Simulation summary

formula; space group; case; experiment; theory; remark; result
Co₃Ni₂Pt; P2/m, No. 10; -; -; EAM (force field); -; bulk modulus B0 186 GPa
HgIn₄Sb₄Se; R3m, No. 160; +1.6% uniaxial strain parallel to [11-20]; -; PBEsol; -; "energy difference ΔE with respect to the unstrained lattice 1.217 meV atom⁻¹; uniaxial normal stress (compression negative) 0.770 GPa"
CaHfN₂; I4₁/amd, No. 141; -; -; PBEsol; -; "onset energy of strong light absorption (abs. coeff. 10/μm) 1.661 eV; reflectance at 589 nm 32.15 %; n(589 nm) 3.398; extinction coefficient at 589 nm 0.831; n(193 nm) 2.000; extinction coefficient at 193 nm 1.671"
Pt₅Rh₃; R-3m, No. 166; -; -; MACE-MPA-0 (machine-learned potential); without LO-TO splitting; highest phonon wavenumber at q = 0 (without LO–TO splitting) 210 cm⁻¹
GePdS₃; C2/m, No. 12; -; -; rev-vdW-DF2; -; enthalpy of formation -0.44 eV per atom
NdAgIn3; I4mm; -; -; PET-OMat-S (machine-learned potential); -; "polycrystalline shear modulus in the Voigt-Reuss-Hill approximation 20.32 GPa; Young's modulus (Voigt–Reuss–Hill average) 54.74 GPa; elastic constant C11 75.13 GPa; elastic constant C12 48.26 GPa; elastic constant C13 49.45 GPa; elastic constant C33 95.46 GPa"
Co₂GeNb; Fm-3m, No. 225; -; -; MACE-MPA-0 (machine-learned potential); -; "elastic constant C11 216.4 GPa; elastic constant C12 238.5 GPa; elastic constant C44 69.58 GPa"
BiKSTe; P2₁/m, No. 11; -; -; PBEsol; doubtful: a label or description may not fit the structure that was computed; calculated electronic band gap 1.08 eV
CrIrZn₄; C2/m, No. 12; -; -; PBEsol; not the ground state; average distance from the Cr site to its 14 nearest neighbors 2.742 angstrom
AlF₆Rb₃; I4/mmm, No. 139; lattice parameters set to Cs₃AlF₆ values; -; GW (G0W0@HSE06); -; calculated Eg (direct) 9.268 eV
PoZr; P6₃/mmc, No. 194; +0.5% uniaxial strain parallel to [1-100]; -; r2SCAN; -; calculated electronic band gap 0.00 eV
Ag₂Al₆MoNi; Amm2, No. 38; -2% uniaxial strain parallel to [100]; -; HSE06; -; calculated electronic band gap 0.00 eV
C₁₈H₈N₄O₂; C2/m, No. 12; +2% uniaxial strain parallel to [100]; -; DD-PBE0; -; calculated electronic band gap 3.72 eV
C₄H₆N₆O₃; C2/c, No. 15; -; -; rVV10; -; calculated electronic band gap 1.98 eV
Mn3Se4; P63/m; spins ferromagnetic; -; r2SCAN; -; mean atomic volume 23.9 Å³ per atom
palladium(II) selenide; P6₃/mmc, No. 194; -; PdSe (P42/mbc): volume = 19.50 Å³/atom (153 K, diffraction); rVV10; -; mean atomic volume 19.2 Å³ per atom
LuMg₂O₆Ta; R3, No. 146; -; -; r2SCAN; -; "elastic constant C33 254.4 GPa; elastic constant C44 90.63 GPa; Poisson's ratio (Voigt–Reuss–Hill average) 0.268; vL (polycrystal) 6.221 km/s; polycrystalline transverse sound velocity 3.504 km/s; Debye temperature from elastic constants 515.0 K"
C28H22O2S4; P21/c; -; volume = 10.96 Å³/atom (173 K, diffraction); r²SCAN+D3(BJ); -; mean atomic volume 10.5 Å³ per atom
Br₅ClGeK₂; I4mm, No. 107; -; -; HSE06; -; mean atomic volume 31.6 Å³ per atom
MnPdS₃Se; Cm, No. 8; +0.8% uniaxial strain parallel to [010]; -; r²SCAN+rVV10; -; "lattice constant a 12.35 angstrom; b-axis length 3.519 angstrom; c-axis length 6.020 angstrom; density 4.891 g/cc; mean NN distance 2.371 angstrom; minimum distance from Pd to its nearest neighbors 2.391 angstrom"
La4ZnAg2Ga; R3m; R3m order with 25% unlike pairs; -; PET-OMAD-S (machine-learned potential); -; E − E(R-3m order, 100% unlike pairs) -7.916 meV atom⁻¹
Mg₄Nb₂Se₉; P6₃/m, No. 176; -; -; r2SCAN; -; calculated electronic band gap 1.38 eV
C₈H₇BrO₂; P-1, No. 2; biaxially strained by -1% in the (001) plane; unstrained C8H7BrO2 (P-1): volume = 10.70 Å³/atom (173 K, diffraction); PET-OMAD-S+D3(BJ) (machine-learned potential); -; mean atomic volume 9.9 Å³ per atom
BaSrCdLaTe4; Imma; Imma order with 100% unlike pairs; -; PBEsol; -; enthalpy of formation -1.27 eV per atom